DFT results

Formula, Symmetry, experiment, Theory, Remark, Calculated VBM–CBM gap [eV]
triclinic Mn1 Na1 Rb1 S3, P-1, -, HSE06 hybrid DFT, -, 0.00
hexagonal As1 Ho1 Pt1, P63/mmc, -, HSE06 hybrid DFT, 4f levels left out, 0.00
orthorhombic BaNb2O6, C2221, "band gap = 3.84 eV (powder, diffuse reflectance)", HSE06 hybrid DFT, -, 4.45
orthorhombic O2 Ru1, Pbcn, "O2 Ru1 (P42/mnm): band gap = 0 eV (a metal, no gap)", HSE06 hybrid DFT, -, 0.88